Formula	Symmetry	System	Functional	Result	experimental value
aluminum indium gallium oxide Al2InGaO6	R3	under 6 GPa	PBE+D3(BJ)	volume 9.8 Å³/atom	-
manganochromite (manganese chromite)	-	-	GGA-PBEsol	largest spin moment on one atom 3.711 μB	-
ordered Zr0.5Ti0.5O2	Cmmm	(001) in-plane biaxial strain of +0.5%	DFT-LDA	hole mass (harmonic mean over directions) 1.964 m_e	-
InBAlN3	P21	-1.2% uniaxial strain parallel to [010]	GGA-PBEsol	volume 9.8 Å³/atom	-
BPS4	I222	-	HSE06@PBE	computed smallest direct gap 3.233 eV	BPS4 (alloy, Ibam): band gap 3.3 eV (UV-vis-NIR spectroscopy)
AuCu3-type YIn3	Pm-3m	-	r²SCAN	volume 24.6 Å³/atom	volume 24.33 Å³/atom (diffraction)
WMo3S6Se2	Pm	-0.5% uniaxial strain parallel to [010]	WC	computed smallest direct gap 1.384 eV	-
PtNiGeSi	Pm	-	GGA-PBEsol	formation energy -0.55 eV/atom	-